First-principles data

Crystal	Symmetry	System	Functional	Remark	Result	measured
InGaSe2	P3m1	sheet, 1 layer	r2SCAN+D3(BJ)	-	harmonic average of the effective mass of holes over crystal directions 3.104 mₑ	-
SnGeSe3S	P1	-	GGA-PBEsol	-	average distance between Se and its 2 nearest neighbours 2.461 Å	-
delafossite CoO₂Pd	-	-	PBEsol+U	doubtful	electronic density of states near the Fermi level (within about 0.2 eV) 0.147 states/eV per atom	-
perovskite NaO₃Sb (100)	Pnma	t_film = 8.2 Å	r²SCAN	-	VBM depth below vacuum 6.46 eV	-
TiSn3S4Te4	C2/m	-	PET-OMAD-S (machine-learned potential)	-	formation energy -0.44 eV/atom	-
Si3C	P-4m2	As substituting for Si (next to 4 Si), under +1.2% of biaxial strain in the (001) plane, 1 in 24	GGA-PBEsol	-	electronic density of states near the Fermi level (within about 0.4 eV) 0.109 states/eV per atom	-
ordered Hf₀.₅Ti₀.₅O₂	P-42₁m	-	LDA	doubtful: it includes the strain energy of another functional's geometry	formation energy -3.58 eV/atom	HfTiO4 (orthorhombic alpha-PbO2 type, disordered, Pbcn): formation enthalpy -2034 kJ/mol (powder, 298 K, oxide-melt solution calorimetry with tabulated oxide enthalpies)
AlAs₂In₂P (010)	Imm2	t_film = 18.7 Å	r²SCAN	-	average nearest-neighbor distance 2.488 Å; height difference between the highest and lowest nuclei in the film 16.99 Å; closest atom–atom distance 2.424 Å	-
B₂LuRh₃	P6/mmm	-	GGA-PBE	-	volume 13.1 Å3/atom	-
Li	Fm-3m	(110) surface, 7.6 Å film	r²SCAN	-	electronic density of states near the Fermi level (within about 0.2 eV) 0.442 states/eV per atom	-
SnGeO4	P-421m	(100) surface, 9.3 Å film	PBE+D3(BJ)	-	electron affinity (EA) 6.46 eV	-
FePd (11-20)	R-3m	t_film = 8.1 Å	GGA-PBE	-	magnetic moment 1.68 μ_B/atom	-
Mo₂S₈TaW	P3m1	antimony at the sulfur position (site 4 of 8), doped with 4.17% antimony	LAK	doubtful: the average over energy may be far from the value at the Fermi level itself, and can even change the other way	electronic density of states near the Fermi level (within about 0.4 eV) 0.182 states/eV per atom	-
ordered Si₀.₅Ge₀.₂₅Sn₀.₂₅ (11-20)	P3m1	6.1 Å thick hydrogen-passivated film	GGA-PBE	-	electron affinity (EA) 3.08 eV	-
Pt₃SSe₃Te₂	-	2D sheet	GGA-PBEsol	doubtful	electron affinity (EA) 4.02 eV	-
tetragonal F₂HK	-	sulfur at the fluorine position, site fraction 1/16	r²SCAN	-	length of lattice vector a 5.706 Å; c-axis lattice parameter 6.899 Å; average distance from the impurity site to its closest neighbour 1.585 Å; change in average atomic volume 5.879 %	-
HfN₃Zr₂ (010)	Immm	t_film = 9.1 Å	GGA-PBEsol	-	electronic density of states near the Fermi level (within about 0.2 eV) 0.415 states/eV per atom	-
MoSTe	-	2D sheet	HSE06@PBE	doubtful	electron affinity (EA) 4.46 eV	-
FeB-type TiSi	Pnma	(100) surface, 13.1 Å film	PET-OMat-S (machine-learned potential)	-	γ_surf 2.28 J m-2	-
Ga4P3As	Amm2	neutral P vacancy (site 2 of 2), 32-atom cell	PBEsol0	-	calculated widest gap in the density of states around E_F 0.876 eV; calculated energy gap between occupied and unoccupied states 0.000 eV	GaP0.75As0.25 (alloy, F-43m): band gap 2.12 eV (300 K, indirect, single-crystal epitaxial film, optical measurement)
MgMn4O6	P-1	-	r²SCAN	-	maximum local spin moment 3.798 μB	-
AlO₃Sc	R3c	lead at the aluminum position, doped with 12.5% lead	GGA-PBEsol	doubtful	calculated widest gap in the density of states around E_F 2.066 eV	-
Al2TaNbTe8	-	sheet	r²SCAN	-	electronic density of states near the Fermi level (within about 0.4 eV) 0.322 states/eV per atom	-
Na4ZnCdS4	I222	-	r²SCAN	-	volume 22.3 Å3/atom	-